Computed values

Calculations on Cu3Au-type MnPt3 with r²SCAN yield a D(E) averaged from about 0.2 eV below to about 0.2 eV above EF of 0.677 states/eV per atom, a mean carrier speed at the Fermi energy of 4.928 10⁵ m/s, a spin polarization ratio near the Fermi energy of 23.00 % and a largest local magnetic moment (spin contribution) of 4.002 Bohr magnetons. In the lab, it shows an ordered moment of 3.6 μB (for Mn, 77 K, neutron diffraction with magnetization).
With PBEsol, we obtain for WIrO4 (Cmmm) an elastic-constant Debye temperature TD of 435.2 K.
Calculations on Sc substituting for Mo in a sheet of WMoS3Se (16.7% Sc) with r²SCAN (remark: doubtful) yield an electron work function of 5.9 eV.
With PBE, we obtain for ZrHf2C2N (C2) a crystallographic density Dx of 10.80 g/cc, a mean nearest-neighbour distance of 2.310 Å, an average distance from N to its 6 nearest neighbors of 2.325 Å and an average distance from C to its 6 nearest neighbors of 2.315 Å.
With r2SCAN+D3(BJ), we obtain for HfZr2WO8 (P-4m2) a theoretical band gap Eg of 0.0 eV.
Calculations on the (110) surface of ScInN2 (P4/mmm) (4.5 Å film) with r²SCAN yield a surface energy γ of 1.1 J/m2.
With PBEsol, we obtain for the LaMnSi2 (001) surface (Cmcm) (4.0 Å thick film) an electron work function of 3.6 eV.
With PBE, we obtain for Au2Ge2Te5 (P-3m1) (remark: doubtful) a D(E) averaged from about 0.2 eV below to about 0.2 eV above EF of 0.415 states/eV per atom.
Calculations on the B2 PtAl (110) surface (Pm-3m) (4.3 Å thick film) with LDA yield a D(E) averaged from about 0.2 eV below to about 0.2 eV above EF of 0.529 states/eV per atom.
Calculations on Mn3Ge (Pm-3m) with PBE yield a net spin moment of 1.3 μB/atom. When Mn3Ge (D0_22, I4/mmm) is measured, the saturation moment per atom is 0.23 μB (298 K, composition Mn3.4Ge).
Calculations on Eu2HgCd (I4/mmm) with MACE-MPA-0 (machine-learned potential) yield a volume of 31 A^3/atom.
With PBE, we obtain for LiMgPdHg (F-43m) an a-axis lattice constant of 6.515 Å, a crystallographic density Dx of 8.126 g/cc, a mean nearest-neighbour distance of 2.821 Å and a minimum distance between any two atoms of 2.821 Å.
Calculations on the B27 TiSi (001) surface (7.4 Å thick film) with PET-OMAD-S (machine-learned potential) yield a surface energy γ of 2.5 J/m2.
With PBEsol, we obtain for the W3Mo2 (010) surface (Fmmm) (4.5 Å thick film) a mean nearest-neighbour distance of 2.573 Å, a height difference between the highest and lowest nuclei in the film of 2.139 Å and a minimum distance between any two atoms of 2.509 Å.
Calculations on AlBN2 (Amm2) with vdW-DF yield a highest Γ-point phonon frequency of the simulation cell of 1308 cm⁻¹.
With PBEsol, we obtain for Li2TaNbO6 (R-3) an elastic-constant Debye temperature TD of 610.0 K.